Al₃As₂Sb (No. 21) | DFT-PBE | average electron effective mass 0.13 m_e
ordered Ga₁.₅Al₀.₅O₃ (No. 8), -2% strain applied along the [010] axis | DFT-PBEsol | average electron effective mass 0.28 m_e
BiF₄K (No. 166) | DFT (LDA) (remark: doubtful) | average electron effective mass 1.31 m_e
CdPbSSe (R3m) | DFT-PBE | average electron effective mass 0.52 m_e
In₄SSe₂Te, ultrathin sheet | DFT (LDA) | average electron effective mass 0.18 m_e
Na₂NbO₆Ta (No. 38) | revPBE | average electron effective mass 2.42 m_e
YNbO₄ (yttrium niobate) (No. 115), 6 GPa | revTPSS (remark: doubtful) | average electron effective mass 0.57 m_e
Al4Te2SeS (P3m1) | PBE+D3(BJ) | average electron effective mass 0.44 m_e
La2TaSbO8 (Cm), +2% biaxial strain in the (010) plane | DFT (r2SCAN) | average electron effective mass 1.38 m_e
HfZrO4 (Pc), at 12 GPa | DFT-PBE | average electron effective mass 1.85 m_e
4H-silicon carbide, (112̄0) biaxial strain, ε = +0.8% | DFT-PBE | average electron effective mass 0.35 m_e; vs observed: unstrained SiC (4H, P63mc): electron mass = 0.36 m_e (conductivity)
Ba₂O₆ScTa (No. 25) | DFT-PBE (remark: doubtful) | average electron effective mass 0.58 m_e
As₃Ga₃In₂P₂ (No. 44), 2 GPa | DFT (LDA) | average electron effective mass 0.04 m_e
ordered Si₂.₅Ge₀.₅N₄ (No. 6), ε = +1.5% along [100], all other strain components zero | GFN1-xTB (tight binding) (remark: doubtful) | average electron effective mass 0.71 m_e
tausonite (STO) | DFT-PBE | average electron effective mass 0.54 m_e; vs observed: electron mass = 1.5 mₑ (a cyclotron mass, at a low temperature, by quantum oscillations, on electron-doped single crystals)
CsH₆KO₆Pb (No. 146) | DFT-PBE | average electron effective mass 0.53 m_e
Hf3ZrO8 (P-42m), +1% biaxial strain in the (001) plane, other dimensions held | DFT-PBEsol | average electron effective mass 0.83 m_e
Al₅As₃P₃Sb (No. 8) | DFT (r2SCAN) | average electron effective mass 0.45 m_e
As₂Te₃ (arsenic tritelluride), ultrathin sheet | DFT-PBEsol | average electron effective mass 1.23 m_e
GeSi₅ (No. 44) | DFT (r2SCAN) (remark: doubtful) | average electron effective mass 0.27 m_e
Ca2TiSnO6 (P4/mmm), on the lattice of Pb2TiSnO6 | SCAN (remark: doubtful) | average electron effective mass 0.72 m_e
ordered Cd₀.₈Hg₀.₂S (No. 156), -1.6% strain applied along the [0001] axis | DFT-PBEsol | average electron effective mass 0.08 m_e
cubic perovskite BTO | mBJ (remark: doubtful) | average electron effective mass 0.79 m_e; vs observed: BaTiO3 (phase not stated): electron mass = 10 m_e (smallest effective mass, slightly oxygen-deficient)
GaP₂Y (No. 156) | PW91 | average electron effective mass 0.11 m_e
KO₆ScSn₂ (No. 38) | TPSS | average electron effective mass 0.24 m_e
InSc2AlN4 (P-4m2) | DFT (r2SCAN) | average electron effective mass 0.32 m_e
AuCsF₂ (No. 166) | r2SCAN+D3(BJ) | average electron effective mass 0.54 m_e
MoWTe4 (P-6m2) | DFT-PBE | average electron effective mass 0.46 m_e
LiCH₃O₃ (No. 33) | r2SCAN+D4 | average electron effective mass 2.98 m_e
CdMnSe2 (Pm), +1% biaxial strain in the (100) plane | DFT (LDA) | average electron effective mass 0.14 m_e
B3N2P (Imm2), -0.8% uniaxial strain along [100] | DFT-PBE | average electron effective mass 0.32 m_e
Sn2Ge3SiN8 (Pm), +2% biaxial strain in the (001) plane, other dimensions held | DFT-PBE | average electron effective mass 0.19 m_e